First-principles data

Within r2SCAN+rVV10, rhombohedral Na$_{2}$SnS$_{6}$H$_{6}$ (R$\bar{3}$) is found to have a bulk modulus of 17 GPa.
orthorhombic Hf$_{3}$Sc$_{6}$Ag$_{2}$Sr$_{6}$Ba$_{6}$Li$_{4}$O$_{24}$Te$_{6}$ (F222) was studied in r2SCAN meta-GGA, where its V/N equals 17 A^3/atom.
Within r2SCAN meta-GGA, MgCoCrO4 (Imma) is found to have a net magnetization of 0.0 Bohr magnetons per atom.
Within r2SCAN meta-GGA, triclinic TcIn$_{14}$MgO$_{24}$ (P1) is found to have a computed electronic band gap of 1.1 eV.
Within the study of adsorption in HSE06 (starting from r2SCAN+rVV10's structures), a (1 0 $\bar{1}$) slab of monoclinic BaSe$_{2}$ (C2/c) (slab: large) is found to have a HSE06-calculated hydrogen adsorption energy ΔE_H of 0.72 eV.
The (001) surface of BiCuO2 (P21/m) was studied in HSE06, as a correction to r2SCAN+rVV10, where its E$_{vac}$ − E$_{VBM}$ (HSE06) equals 5.08 eV and its electron affinity (EA) from the HSE06 hybrid functional equals 3.27 eV.
Within HSE06 hybrid DFT, monoclinic SnHgCs$_{2}$S$_{4}$ (C2/m) is found to have a computed E$_{g}$ (direct) of 2.82 eV.
Within r2SCAN+rVV10, trigonal CdThAs$_{2}$ (P3m1) (elements: metals) is found to have a formation energy E$_{f}$ of the most favorable swap defect between two different elements of 1.53 eV.
Sc4SnS3 (Pnnm) was studied in r2SCAN meta-GGA, where its net magnetization equals 0.0 Bohr magnetons per atom.
cubic Sc$_{5}$La$_{3}$O$_{12}$ (Ia$\bar{3}$d) was studied in HSE06 hybrid DFT, where its V/N equals 14 A^3/atom.
ZnBeO2 (I-42d) was studied in r2SCAN meta-GGA, where its V/N equals 9 A^3/atom.
Within r2SCAN meta-GGA, monoclinic Ba$_{2}$P$_{2}$S$_{6}$ (P2$_{1}$/c) is found to have a density of 3.32 g/cm3, an E$_{hull}$ (compound itself excluded from the hull) of -66 meV atom⁻¹ and an atomisation energy per atom of 4.25 eV/atom.
Within r2SCAN meta-GGA, tetragonal GaCu$_{3}$Sc$_{6}$ (P4/nmm) is found to have a density of 4.62 g/cm3, an E$_{hull}$ (compound itself excluded from the hull) of 46 meV atom⁻¹, an atomisation energy per atom of 4.15 eV/atom and a DOS at E$_{F}$ of 0.62 per eV per atom.
Within HSE06 hybrid DFT, NaLiSrGeO4 (I-4) is found to have a ΔE$_{f}$ of -2.2 eV/atom.
trigonal InSiTe$_{3}$ (P$\bar{3}$1m) was studied in HSE06+D3, where its computed electronic band gap equals 0.8 eV.
Within r2SCAN meta-GGA, cubic ZnNiLi$_{2}$Sb$_{2}$ (F$\bar{4}$3m) is found to have a shear modulus of elasticity of 32 GPa and a modulus of elasticity in tension of 83 GPa.
cubic InAuTh (F$\bar{4}$3m) was studied in r2SCAN meta-GGA, where its net magnetization equals 0.0 Bohr magnetons per atom.
orthorhombic Cu$_{2}$LiPS$_{4}$ (Pnma) was studied in HSE06+D3, where its V/N equals 18 A^3/atom.
Co12[BO(OH)2](OH)23 (P1) was studied in r2SCAN+U+rVV10, where its ΔE$_{f}$ equals -1.2 eV/atom.
monoclinic SnZnBa$_{6}$ON (P2) was studied in r2SCAN meta-GGA, where its V/N equals 33 A^3/atom.
Within r2SCAN meta-GGA, Fe2GaB2 (I41/amd) is found to have a shear modulus of elasticity of 110 GPa and a modulus of elasticity in tension of 285 GPa.
Within r2SCAN meta-GGA, orthorhombic Mn$_{6}$Si$_{5}$ (Ibam) is found to have a V/N of 12 A^3/atom.
Within r2SCAN meta-GGA, the (111) surface of Mo6N7 (Fm-3m) is found to have a surface formation energy of 1.4 J/m².
natisite-type VLi$_{2}$SiO$_{5}$ was studied in r2SCAN meta-GGA, where its bulk modulus equals 114 GPa. Experimentally, VLi2SiO5 (P4/nmm) has a bulk modulus of 99 GPa (single crystal, 295 K, high-pressure single-crystal XRD to 8.5 GPa).